DFT results

an ordered Si0.5Ge0.5(0 1 0) slab [Ama2] (11.1 Å layer with hydrogen surface passivation) was studied in WC, where its CBM depth below vacuum equals 3.58 eV.
A neutral vacant selenium site (Va_Se) (site 3 of 3) in ordered WS0.5Se1.5 [Pmn2_1] (pure-element reservoirs, 24-atom supercell) was studied in SevenNet-l3i5+D3(BJ) (machine-learned potential), where its ΔEf equals 2.61 eV.
K3Au3Sb2 [R-3m] was studied in HSE06@PBE, where its calculated largest spacing between adjacent energy levels near the Fermi level equals 1.388 eV and its calculated energy separation between the highest filled and lowest empty states equals 1.388 eV.
A neutral H interstitial in Si3Ge2Sn [P3m1] (24-atom cell, from the pure elements) was studied in DFT-PBEsol, where its ΔEf equals 1.03 eV.
Within DFT-PBEsol, an indium atom occupying a cadmium lattice site (In_Cd) in CdZnTiSe4 [I-4] (-3% biaxial strain in the (001) plane, 1/5 doping) (remark: doubtful) is found to have a total spin moment per cell of 0.107 Bohr magnetons and a largest local magnetic moment (spin contribution) of 0.021 Bohr magnetons.
RuNiCu [I4mm] was studied in DFT-PBE, where its ΔHf equals 0.17 eV atom⁻¹.
A two-dimensional structure of AlSe [C2/m] (number of layers: 1) was studied in DFT (LDA), where its VBM depth below vacuum equals 5.29 eV.
TaFe3 [Fm-3m] was studied in PET-OMat-S (machine-learned potential), where its shear modulus (VRH average) equals 69.67 GPa, its Hill Young's modulus EH equals 184.7 GPa, its maximum zone-centre vibrational frequency of the computational cell equals 234.8 cm-1, its mixing energy relative to Ta and Fe in the Im-3m structure equals -101.7 meV per atom, its Poisson's ratio from the Hill-averaged bulk and shear moduli equals 0.326 and its polycrystalline longitudinal sound velocity equals 4.904 km s⁻¹.
Neutral antisite silicon on the germanium sublattice (Si_Ge) (next to 4 Ge) in ordered Ge0.4Si0.6 [Cm] (supercell size: 30 atoms, chemical potential limit: Si-rich) was studied in r2SCAN+rVV10 (remark: doubtful: it includes the strain energy of another functional's geometry), where its ΔEf equals 0.05 eV.
Within PET-OMAD-S (machine-learned potential), a neutral Ga vacancy (site 3 of 3) in Ga5AlSb6 [P2] (24-atom cell, from the pure elements) is found to have a ΔEf of 2.17 eV.
Within DFT-PBEsol, Ga2InN3 [P3m1] is found to have a calculated largest spacing between adjacent energy levels near the Fermi level of 0.431 eV and a calculated energy separation between the highest filled and lowest empty states of 0.431 eV.
A phosphorus atom occupying an oxygen lattice site (P_O) (next to 3 Cd and 1 Mg) in MgCdZnO3 [P3m1] (substitution level 1/18) was studied in AM05, where its total spin moment per cell equals 1.076 Bohr magnetons and its largest local magnetic moment (spin contribution) equals 0.290 Bohr magnetons.
Neutral antisite niobium on the yttrium sublattice (Nb_Y) (site 1 of 2) in Y2TaNbO8 [C2] (supercell size: 24 atoms) was studied in DFT-HSE06, where its calculated largest spacing between adjacent energy levels near the Fermi level equals 2.873 eV, its calculated energy separation between the highest filled and lowest empty states equals 1.316 eV, its total spin moment per cell equals 2 Bohr magnetons and its largest local magnetic moment (spin contribution) equals 1.642 Bohr magnetons.
HfTiGe2Si2 [C2] was studied in MACE-MPA-0 (machine-learned potential), where its cell volume per atom equals 16.0 Å^3/atom.
Within DFT-PBEsol, a copper atom occupying a zinc lattice site (Cu_Zn) (site 2 of 3) in ordered Mg0.5Zn0.5O [Cm] (substitution level 1/9) is found to have a total spin moment per cell of 0.999 Bohr magnetons and a largest local magnetic moment (spin contribution) of 0.586 Bohr magnetons.
Within DFT (LDA), a two-dimensional structure of Bi2Sb2SeTe5 [Pm] (2L) is found to have a conduction-band effective mass of 0.08 mₑ.
Within r2SCAN+rVV10, a neutral As vacancy (next to 6 Ag and 3 Na) in Na3Sc3Ag6As4P2 [P321] (36-atom cell) (remark: doubtful) is found to have a total spin moment per cell of 1 Bohr magnetons and a largest local magnetic moment (spin contribution) of 0.116 Bohr magnetons.
an ordered PbS0.8Se0.2(11-20) slab [R-3m] (8.6-Å-thick slab) was studied in DFT-r2SCAN, where its calculated band gap Eg equals 1.61 eV.
Within rev-vdW-DF2, an iron atom occupying a molybdenum lattice site (Fe_Mo) (next to 6 Se) in MoSSe [P-6m2] (substitution level 1/8) is found to have a calculated energy separation between the highest filled and lowest empty states of 0.000 eV.
Within r2SCAN+SOC, a sheet of YBr [P-3m1] (2 layers) is found to have a density of states within about 0.2 eV of the Fermi energy of 1.381 states/eV per atom.
a PbGeO3(0 0 1) slab [C2/m] (20.1-Å-thick slab) was studied in DFT-PBEsol, where its mean nearest-neighbour distance equals 1.947 Å, its z_max − z_min of the slab's atomic positions equals 17.82 Å and its minimum nearest-neighbour distance equals 1.827 Å.
A zirconium atom occupying a hafnium lattice site (Zr_Hf) in rock-salt HfC (substitution level 1/16) was studied in DFT-PBE (remark: doubtful), where its density of states within about 0.4 eV of the Fermi energy equals 0.141 states/eV per atom.
Within DFT-PBE, a LaCuOS(1 0 0) slab [P4/nmm] (6.0-Å-thick slab) is found to have a calculated band gap Eg of 0.89 eV. Measurements on bulk LaCuOS (P4/nmm) find a band gap of 3.1 eV.
A zirconium atom occupying a hafnium lattice site (Zr_Hf) in HfRh3 [Pm-3m] (substitution level 1/8) was studied in MACE-MPA-0 (machine-learned potential), where its substitution energy E_sub equals 0.28 eV.